We ran r2SCAN+D4 on Na2In2SiS6 (Cc) and found that its cell parameter a is 12.066 angstrom, its b is 7.790 angstrom, its lattice parameter c is 12.245 angstrom and its crystallographic angle β is 108.63 °. When CePt (Cmcm, No. 63) is calculated with DFT (r2SCAN), the cell parameter a is 3.899 angstrom, the b is 11.183 angstrom and the lattice parameter c is 4.423 angstrom. Measurements on it find a = 3.884, b = 10.845, c = 4.516 Å (diffraction, on the paper's own axes). We ran r2SCAN0 on EuZnGeS4 (Fddd, No. 70) and found that its cell parameter a is 12.193 angstrom, its b is 20.646 angstrom and its lattice parameter c is 20.718 angstrom. Experiment gives it a = 12.234, b = 20.398, c = 20.682 Å (296 K, diffraction, on the paper's own axes). We ran DFT (r2SCAN) on argyrodite-type Ag7AsS6 and found that its cell parameter a is 10.510 angstrom. Measurements on it find a = 10.475 Å (diffraction). We ran HSEsol on Pd2HfGa (Fm-3m, No. 225) and found that its cell parameter a is 6.329 angstrom. We ran HSE06+D3 on tolbachite (CuCl2) (C2/m) and found that its cell parameter a is 6.798 angstrom, its b is 3.289 angstrom, its lattice parameter c is 6.514 angstrom and its crystallographic angle β is 119.43 °. As measured, CuCl2 (C2/m) has a = 6.904, b = 3.3, c = 6.824 Å (298 K, powder X-ray diffraction, on the paper's own axes). When ScNi (Pm-3m, No. 221) is calculated with DFT (r2SCAN), the cell parameter a is 3.149 angstrom. Experiment gives it a = 3.171 Å (CsCl type). We ran B3LYP on half-Heusler niobium iron antimonide and found that its cell parameter a is 5.961 angstrom. Experimentally, it has a = 5.956 Å (300 K, powder XRD). When Er3Al5O12 (Ia-3d) is calculated with HSEsol, the cell parameter a is 11.846 angstrom. Experiment gives it a = 11.983 Å (295 K, diffraction). We ran OFR2 on orthorhombic trichromium dicarbide and found that its cell parameter a is 5.453 angstrom, its b is 2.781 angstrom and its lattice parameter c is 11.377 angstrom. As measured, Cr3C2 (Pnma) has a = 5.54, b = 2.833, c = 11.494 Å (diffraction, on the paper's own axes). We ran optB88-vdW on chromic chloride (C2/m, No. 12) and found that its cell parameter a is 5.990 angstrom, its b is 10.368 angstrom, its lattice parameter c is 6.080 angstrom and its crystallographic angle β is 108.65 °. Experimentally, it has a = 5.967, b = 10.332, c = 6.131 Å (single crystal, 293 K, single-crystal X-ray diffraction, on the paper's own axes). We ran HSEsol on RhGa3 (P42/mnm) and found that its cell parameter a is 6.427 angstrom and its lattice parameter c is 6.509 angstrom. As measured, it has a = 6.481, c = 6.527 Å (powder XRD). We ran BLYP on perovskite barium zirconium trisulfide (Pnma, No. 62) and found that its cell parameter a is 7.280 angstrom, its b is 10.177 angstrom and its lattice parameter c is 7.150 angstrom. As measured, BaZrS3 (Pnma) has a = 7.06, b = 9.981, c = 7.025 Å (on the paper's own axes). When ErPt3 (Pm-3m) is calculated with MS2, the cell parameter a is 4.028 angstrom. Experiment gives it a = 4.05 Å (ordered Cu3Au type). We ran HSE06+D3 on uranium tetraboride (P4/mbm, No. 127) and found that its cell parameter a is 6.990 angstrom and its lattice parameter c is 3.950 angstrom. Experimentally, it has a = 7.066, c = 3.97 Å (tetragonal, X-ray diffraction). We ran rev-vdW-DF2 on D0a NbNi3 and found that its cell parameter a is 4.231 angstrom, its b is 5.085 angstrom and its lattice parameter c is 4.528 angstrom. Experimentally, NbNi3 (Pmmn) has a = 4.26, b = 5.116, c = 4.565 Å (diffraction, on the paper's own axes). When ErCl3 (C2/m) is calculated with rVV10, the cell parameter a is 6.807 angstrom, the b is 11.736 angstrom, the lattice parameter c is 6.281 angstrom and the crystallographic angle β is 111.18 °. We ran vdW-DF-cx on Li2In2GeSe6 (Cc) and found that its cell parameter a is 12.698 angstrom, its b is 7.438 angstrom, its lattice parameter c is 12.678 angstrom and its crystallographic angle β is 110.22 °. Experiment gives it a = 12.723, b = 7.453, c = 12.67 Å (single crystal, 296 K, single-crystal diffraction, on the paper's own axes). We ran PBE0 on Cs2HgSn3Se8 (P2_12_12_1, No. 19) and found that its cell parameter a is 8.106 angstrom, its b is 13.590 angstrom and its lattice parameter c is 18.785 angstrom. In experiments on it, a = 7.92, b = 12.666, c = 18.538 Å (293 K, diffraction, on the paper's own axes). We ran PBE+D3 on CsSc(SeO3)2 (Pnma, No. 62) and found that its cell parameter a is 17.683 angstrom, its b is 5.655 angstrom and its lattice parameter c is 6.963 angstrom. As measured, it has a = 17.48, b = 5.604, c = 6.992 Å (298 K, diffraction, on the paper's own axes). When sillenite Bi12TiO20 is calculated with revTPSS, the cell parameter a is 10.168 angstrom. When it is measured, a = 10.177 Å (sillenite, single crystal). When Li3Al2 (R-3m, No. 166) is calculated with r2SCAN+D3, the cell parameter a is 4.409 angstrom and the lattice parameter c is 13.961 angstrom. In the lab, it shows a = 4.482, c = 14.18 Å (powder X-ray diffraction). When LiIn (Fd-3m, No. 227) is calculated with BLYP, the cell parameter a is 7.042 angstrom. In the lab, LiIn (Fd-3m) shows a = 6.789 Å (NaTl type). When Cs4Ge(P2Se6)2 (Pca2_1, No. 29) is calculated with DFT (PBEsol) (remark: it relaxed far from the starting structure), the cell parameter a is 14.739 angstrom, the b is 7.409 angstrom and the lattice parameter c is 24.521 angstrom. When it is measured, a = 14.327, b = 7.62, c = 24.63 Å (293 K, diffraction, on the paper's own axes).